Computed values

Compound & Space group & Case & Functional & Remark & Computed band gap by G0W0 [eV] & experiment \\
\hline
tetragonal Ba3CaO12Zr4 & I4mm & - & G0W0 from r2SCAN & - & 5.26 & - \\
monoclinic LaO4Ta & P2/c & - & G0W0 from r2SCAN & - & 6.16 & - \\
pyrochlore Ge2O7Y2 & Fd-3m & - & G0W0 from r2SCAN & - & 5.94 & - \\
rhombohedral BiRbTe2 & R-3m & atoms: as cut & G0W0 from r2SCAN & - & 1.77 & - \\
tetragonal LaVO4 & I41/amd & - & G0W0 from r2SCAN & - & 5.21 & LaVO4 (monoclinic monazite, P21/c): band gap = 3.5 eV (powder) \\
rhombohedral HfI6In2 & R-3 & - & G0W0 from r2SCAN & - & 3.15 & - \\
SiTe2 & Fdd2 & - & G0W0 from r2SCAN & - & 2.14 & - \\
rhombohedral La6O12W & R-3 & - & G0W0 from r2SCAN & - & 5.01 & - \\
rhombohedral O3SbZn & R3 & - & G0W0 from r2SCAN & - & 2.59 & - \\
ZrSnO4 & Cmmm & - & G0W0 from r2SCAN & - & 4.40 & - \\
palmierite-type Ba3O8V2 & - & - & G0W0 from r2SCAN & - & 6.15 & band gap = 3.8 eV (powder, diffuse reflectance) \\
MgTe & F-43m & - & G0W0 from r2SCAN & - & 4.18 & band gap = 3.6 eV \\
rhombohedral NaNbO6Sr3 & R-3c & - & G0W0 from r2SCAN & - & 5.59 & - \\
monoclinic O8Rb2W & P21/c & - & G0W0 from r2SCAN & - & 5.50 & - \\
tetragonal Cs2GeHgTe4 & I-42m & - & G0W0 from r2SCAN & - & 1.47 & - \\
orthorhombic Tb2Te3 & Fddd & - & G0W0 from r2SCAN & 4f levels left out & 1.60 & - \\